When FeNi3 (Pm-3m) is measured, the volume is 11.14 Å³/atom (diffraction). When L12 FeNi3 (Pm-3m) is calculated with PET-OMat-S (machine-learned potential), the cell volume per atom is 11.0 Å³ per atom.